DFT results

Rh (metallic rhodium) [P6₃/mmc, hexagonal] by PBEsol -> density of states within about 0.2 eV of the Fermi level 1.417 states/eV per atom, shear modulus (Hill average) 153.9 GPa, Young's modulus (Hill average) 393.5 GPa, energy relative to the fcc structure 20.17 meV/atom, Poisson's ratio (Hill average) 0.279, longitudinal speed of sound in a polycrystal 6.298 km/s; vs experiment: Rh (Fm-3m): longitudinal speed of sound 6 km/s (polycrystal); Rh (fcc, Fm-3m): shear modulus 147 GPa (298 K, annealed), Young's modulus 386 GPa, Poisson's ratio 0.26 (298 K, annealed)